Crystal & Symmetry & Case & experiment & Functional & Remark & Result \\
\hline
CaV$_{2}$O$_{6}$ & #12 & -0.5% uniaxial strain along [001] & - & GGA-PBEsol & - & calculated band gap 2.80 eV \\
Cu$_{2}$F$_{3}$ & #167 & - & - & GGA-PBEsol & - & density 5.327 g/cm³; mean distance to the nearest neighbour 2.061 Å; lattice constant a 5.241 Å; lattice constant c 14.47 Å; mean distance from the Cu site to its 6 nearest neighbours 2.113 Å \\
CuCrO$_{2}$ & #12 & - & - & GGA-PBE & doubtful & hole mass (harmonic mean over directions) 1.873 m_e \\
SrSnO$_{3}$ & #221 & at 20 GPa & - & GLLB-SC & - & electron effective mass 0.30 m_e \\
Fe$_{5}$Co$_{4}$Mn & #123 & - & - & GGA-PBEsol & - & formation energy 0.01 eV/atom \\
hcp Cu & - & +1.6% biaxial strain in the (0001) plane & unstrained Cu (Fm-3m): volume 11.83 Å³/atom (diffraction) & GGA-PBE & - & volume 12.3 Å³/atom \\
SnZrO$_{3}$ & #221 & - & - & MACE-MPA-0 (machine-learned potential) & - & bulk modulus 159 GPa \\
ZnCdTe2 & P-4m2 & at 4.5 GPa & - & MACE-MPA-0+D3(BJ) (machine-learned potential) & - & volume 29.3 Å³/atom \\
PbSnSSe & #38 & at 2 GPa & - & r²SCAN & - & lattice constant a 4.221 Å; lattice constant b 4.172 Å; lattice constant c 11.64 Å; density 7.080 g/cm³; mean distance to the nearest neighbour 2.693 Å; shortest distance from Pb to its first shell of neighbours 2.746 Å \\
CaVCo3B & P6/mmm & - & - & GGA-PBE & - & lattice constant a 5.174 Å; lattice constant c 6.566 Å \\
BiScO3 & R3c & -1% biaxial strain in the (0001) plane & unstrained BiScO3 (C2): volume 13.73 Å³/atom (diffraction) & GGA-PBEsol & - & volume 13.3 Å³/atom \\
Cs3MnF5 & P4/mbm & - & - & PBE+U & - & lattice constant a 7.967 Å; lattice constant c 6.998 Å \\
fluorite TiO$_{2}$ & #225 & - & TiO2 (anatase, I41/amd): smallest direct gap 3.5 eV & HSE & - & calculated smallest direct gap 3.260 eV \\
MnCoPtNi & #47 & - & - & GGA-PBEsol & - & formation energy -0.13 eV/atom \\
WS2 & P63/mmc & +1.2% biaxial strain in the (0001) plane & - & PBE+D3(BJ) & - & strain normal to the (0001) plane -0.389 % \\
ordered Zr$_{2}$Al$_{0.5}$In$_{0.5}$ & #187 & - & - & PET-OMAD-S (machine-learned potential) & without LO-TO splitting & highest zone-center phonon 276 cm-1 \\
KO$_{4}$Cl & #88 & - & KO4Cl (Pnma): band gap 6.0 eV (approximate value) & r²SCAN & - & calculated band gap 6.18 eV \\
Ag5SnPbO6 & P312 & - & - & r²SCAN & - & volume 14.7 Å³/atom \\
InGaZnO$_{4}$ & #160 & -2.4% uniaxial strain along [0001] & - & GGA-PBEsol & - & mean transverse strain 0.827 % \\
Li$_{2}$SbOF$_{5}$ & #144 & - & - & GGA-PBE & - & calculated smallest direct gap 2.560 eV \\
GeO & #36 & at 1 GPa & - & rev-vdW-DF2 & - & calculated smallest direct gap 2.169 eV \\
Mo$_{4}$S$_{6}$SeTe & #156 & - & - & PBE+D3(BJ) & - & calculated band gap 0.26 eV \\
AgAsSSe & P21/m & - & - & GGA-PBEsol & - & calculated band gap 0.00 eV \\
WS$_{3}$ & #221 & +2.4% biaxial strain in the (111) plane & - & PET-OMAD-S (machine-learned potential) & - & lowest optical phonon at the zone centre (negative if imaginary) 15.58 cm⁻¹ \\